1. AuIrBa2N (space group P4/mmm, no. 123): optB88-vdW density of states N(E) averaged over approximately EF ± 0.2 eV 0.403 states/eV per atom
2. Sr2LuBiO6 (space group Fm-3m): DFT-PBEsol V/N 14.8 Å³ per atom
3. AlMo2Nb (space group Ama2, no. 40): DFT-PBEsol lowest optical phonon frequency at Γ (imaginary shown as negative) 152.4 cm-1, total EPC strength λ 0.651, electron MFP at 300 K 2.269 nm
4. Ni3InSn2 (space group P6/mmm): SG4 (remark: without LO-TO splitting) highest Γ-point phonon frequency 258 cm-1
5. In4NiPd2 (space group R-3m, no. 166): DFT-r2SCAN mean nearest-neighbour distance 2.651 Å, a 4.166 Å, unit-cell parameter c 28.24 Å, average distance from the In site to its first coordination shell 2.809 Å
6. NiCoIr2 (space group C2/m, no. 12): DFT-HSE06 formation energy -0.14 eV per atom
7. AlFe2 (space group I4/mmm, no. 139): PET-OMat-S (machine-learned potential) ω_max(Γ) of the simulation cell 329.8 cm-1
8. TaZrSi (space group I4/mmm, no. 139): optB86b-vdW formation energy -0.72 eV per atom
9. TiMgBaSe4 (space group P4/nbm, no. 125): DFT-PBEsol lowest optical phonon frequency at Γ (imaginary shown as negative) 28.75 cm-1, average high-frequency dielectric constant 5.487, polarization-averaged long-wavelength refractive index 2.342, refractive index difference ne − no -0.070
10. GeSn3Te3Se (space group Amm2, no. 38): PET-OMAD-S (machine-learned potential) lowest optical phonon frequency at Γ (imaginary shown as negative) 34.79 cm-1
11. Al4Zn2La2SiGe (space group Amm2, no. 38): DFT-r2SCAN mean Ge–neighbor distance (5 nearest neighbors) 2.640 Å
12. Sr2NiAl2Ga (space group P-6m2): BLYP K0 43 GPa
13. ThCs2I4Br2 (space group C2/m, no. 12): DFT-PBEsol formation energy -1.74 eV per atom
14. CdI2-type HfS2, +1% biaxial strain in the (0001) plane: DFT (LDA) (remark: without LO-TO splitting) highest Γ-point phonon frequency 338 cm-1; vs observed: unstrained HfS2 (P-3m1): highest zone-centre phonon 338 cm⁻¹ (Raman at room temperature)
15. GeSbTe3 (space group P21/m, no. 11): MVS (remark: doubtful) density of states N(E) averaged over approximately EF ± 0.2 eV 0.476 states/eV per atom
16. Hg2Cd2MgTe5 (space group Imm2, no. 44): DFT-HSE06 calculated band gap Eg 1.04 eV
17. WPt2 (space group I4/mmm): HISS+SOC calculated band gap Eg 0.00 eV
18. SnZn2SiP4 (space group I-4, no. 82): MACE-MPA-0 (machine-learned potential) C44 45.90 GPa, ω_max(Γ) of the simulation cell 413.9 cm-1, Poisson's ratio (Voigt–Reuss–Hill average) 0.292, longitudinal wave velocity of the polycrystalline aggregate 5.646 km s⁻¹, vt (polycrystal) 3.059 km s⁻¹, Debye temperature (elastic) 365.5 K
19. CdSiPBi (space group I212121, no. 24), +2.4% uniaxial strain along [010]: DFT-PBEsol V/N 26.3 Å³ per atom
20. Ru3Ti2Hf (space group P4/mmm, no. 123): DFT-r2SCAN calculated band gap Eg 0.00 eV
21. PbSr3S4 (space group P4/mmm, no. 123): SevenNet-0 (machine-learned potential) K0 49 GPa
22. CsRbIBr (space group Imm2): DFT-PBEsol average high-frequency dielectric constant 2.780, polarization-averaged long-wavelength refractive index 1.667
23. NiMo3 (space group Pm-3n, no. 223): HISS V/N 14.0 Å³ per atom
24. NaCsTe (space group P-6m2, no. 187): DFT-HSE06 conduction-band effective mass 0.26 m0